Compound & Symmetry & Case & observed & Functional & Remark & Result \\
\hline
InGaAlN3 & P3m1 & ε_[0001] = -1.2%, uniaxial & - & DFT (PBEsol) & - & V/N 12.3 Å³/atom \\
Fe2PtPdNi8 & P2/m & +2% biaxial strain parallel to (001) & - & DFT (PBE) & - & mean density of states in a window of roughly ±0.4 eV centred on E_F 1.115 states/eV per atom; degree of spin polarisation around E_F -59.68 %; largest local magnetic moment (spin contribution) 2.982 μB; elastic strain energy 9.136 meV atom⁻¹; average in-plane stress (σ_xx + σ_yy)/2 (tensile > 0) 6.259 GPa \\
HfTaNbZrO8 & Cmm2 & +1% uniaxial strain along [100] & - & r2SCAN meta-GGA & doubtful & mean density of states in a window of roughly ±0.4 eV centred on E_F 0.489 states/eV per atom \\
Ga2SeS & P-6m2 & -2.4% biaxial strain in the (0001) plane & - & rev-vdW-DF2 & - & V/N 22.6 Å³/atom \\
InGaP2 & P3m1 & +1.6% biaxial strain in the (0001) plane, other dimensions held & unstrained InGaP2 (alloy, F-43m): band gap = 1.9 eV (295 K) & HSE06@PBE & - & calculated direct gap E_g,dir 1.211 eV \\
cubic perovskite RbFeF3 & - & - & a = 4.174 Å (perovskite) & DFT (PBEsol) & not the ground state & cell parameter a 4.134 Å; crystal density 4.659 g/cm3; average nearest-neighbor distance 2.238 Å \\
Ti3Sn & Pm-3m & ε_[001] = +0.75%, uniaxial & - & DFT (PBEsol) & - & V/N 17.4 Å³/atom \\
MoSn3S8 & R-3m & - & - & DFT (PBEsol) & not the ground state & net magnetic moment μ 0.13 μB/atom \\
Sc2AlN3 & I4/mmm & +3% uniaxial strain along [110] & - & optB86b-vdW & - & V/N 10.7 Å³/atom \\
GaBNP & Pm & - & - & DFT (PBE) & - & mean density of states in a window of roughly ±0.2 eV centred on E_F 0.070 states/eV per atom \\
SrCaTa2O6 & Imm2 & -3.6% biaxial strain parallel to (001) & - & DFT (PBEsol) & - & calculated VBM–CBM gap 0.00 eV \\
CoTi & R-3m & - & - & DFT (PBEsol) & - & crystal density 6.801 g/cm3; average nearest-neighbor distance 2.486 Å; cell parameter a 2.838 Å; c-axis lattice parameter 11.21 Å; minimum distance from Co to any other atom 2.486 Å \\
CoN & F-43m & -1.2% uniaxial strain along [111] & - & DFT (PBE) & - & calculated VBM–CBM gap 0.00 eV \\
GeSi4C5 & I-4m2 & +2.4% [110] uniaxial strain, lateral dimensions fixed & - & DFT (PBEsol) & - & calculated VBM–CBM gap 1.17 eV \\
Ga8N5P3 & P3m1 & +3% biaxial strain parallel to (0001) & - & DFT (PBE) & - & cell parameter a 3.569 Å; c-axis lattice parameter 22.52 Å; crystal density 4.817 g/cm3; average nearest-neighbor distance 2.075 Å; minimum first-shell distance around P 2.270 Å; distance from phosphorus to the furthest atom in its first coordination sphere 2.391 Å \\
cinnabar HgTe & - & - & HgTe (zincblende, F-43m): density = 8.12 g/cm³ (calculated from unit cell) & DFT (PBEsol) & - & cell parameter a 4.507 Å; c-axis lattice parameter 10.17 Å; crystal density 9.142 g/cm3; average nearest-neighbor distance 2.743 Å; minimum distance from Hg to any other atom 2.743 Å \\